Computed values

Q: What does GGA-PBEsol give for Sm₂OSeF₂ in P6₃/m (temperature: 300)?
A: The maximum directional κ_lat at T = 300 K from the phonon BTE with PBEsol force constants is 5.99 W/mK, the average κL at 300 K without isotope scattering (PBEsol, phonon BTE) is 3.40 W/mK, the 4ph share of the total scattering rate of heat-carrying phonons in a PBEsol phonon BTE calculation at 300 K is 4 % and the MFP above which phonons contribute half of κL at 300 K from the Boltzmann transport equation with PBEsol is 26.6 nm.

Q: What does a calculation of effective masses (r2SCAN on HSE06's structure, without spin-orbit coupling) give for Al₃Zn₂Sb₃Se₂ in R3m (remark: or more)?
A: The largest principal effective mass of holes is 50 m0.

Task: estimate the r2SCAN+rVV10 result for Bi₄InF in P3̄m1.
Answer: heat of formation -0.56 eV atom⁻¹

Q: What does HSE give for NaBP₂O₇ in P2/c?
A: The computed E_gap is 7.85 eV.

Q: What does PBEsol, from the optical spectrum give for AuNa₂ in I4/mcm (wavelength: 633, thickness: 10)?
A: The intraband plasma frequency is 5.86 eV.

Task: estimate the r²SCAN result for IrBiTe in P2₁3.
Answer: theoretical density 12.40 g/cm3, energy relative to competing phases -84 meV atom⁻¹ and atomisation energy per atom 4.18 eV atom⁻¹
Measurements on IrBiTe (pyrite type, Pa-3) find a density of 12.79 g/cm³ (298 K, X-ray density).

Task: estimate the r2SCAN+rVV10 result for Bi₄Li₂Na₂K in P4/mmm.
Answer: hyperbolic bandwidth 2.02 eV, chroma C* 6, L* 88, a* (redness/greenness) -3, b* component in CIE L*a*b* color space 6 and plasma energy (minimum over polarisation directions) 0.21 eV

Task: estimate the r²SCAN result for Ca3C3O in P4/mmm.
Answer: volume per atom 14.6 A^3/atom

Task: estimate the HSE result for RbInSi2S6 in I4/mcm.
Answer: computed E_gap 4.03 eV

Task: estimate the r2SCAN+rVV10 result for calcium telluride in P6₃/mmc (no spin).
Answer: volume per atom 39.3 A^3/atom
In the lab, CaTe (Fm-3m) shows a volume of 31.93 Å³/atom (diffraction).

Task: estimate the GGA-PBEsol result for In₂Zr in Cmmm.
Answer: ρph(300 K) along the most conductive axis 17.56 μΩ·cm, maximum-to-minimum directional resistivity ratio 1.88, resistivity due to phonon scattering at 77 K, calculated with Ziman's formula 3.71 μΩ·cm, relative temperature coefficient of the electron-phonon resistivity, d(ln ρ)/dT, at 300 K 0.35 % per K, electron momentum relaxation time at 300 K (Drude model) 16.7 fs and PBEsol plasma energy 3.71 eV

Q: What does r²SCAN give for Na2TeO3 in Cm (remark: without LO-TO splitting)?
A: The highest-frequency Γ mode without LO–TO splitting is 675 cm⁻¹.

Task: estimate the r2SCAN+rVV10 result for molybdenum dibromide dioxide in Cc.
Answer: splitting between the top two valence bands at the VBM 0.10 eV, smallest splitting between the lowest and next conduction bands near the conduction band minimum 0.09 eV, minimum VB1–VB2 splitting over states near the VBM 0.02 eV, absolute CBM offset between spin channels 0.00 eV, abs(Ev↑ − Ev↓) 0.00 eV and average in-plane hole effective mass 1.40 m0

Q: What does r²SCAN give for InPoBr in Pmmn?
A: The magnetization M is 0.00 μB per atom.

Task: estimate the r²SCAN result for Ni3HgInS2 in R-3m.
Answer: theoretical density 8.08 g/cm3, energy relative to competing phases 8 meV atom⁻¹, atomisation energy per atom 3.64 eV atom⁻¹ and DOS at the Fermi level 0.41 per eV per atom

Task: estimate the r²SCAN result for NiLiSb in R3̄m.
Answer: volume per atom 17.0 A^3/atom